How well do first-principles methods describe Pb2Te3O8 (Cmcm)?

Volume: calculated: DFT-r2SCAN 17.03 Å³/atom | experiment: 16.76 Å³/atom (293 K, diffraction)
Density: calculated: DFT-r2SCAN 6.94 g/cm³ | experiment: 7.16 g/cm³ (orthorhombic); 7.08 g/cm³ (orthorhombic, calculated from X-ray cell); 7.03 g/cm³ (orthorhombic, single crystal)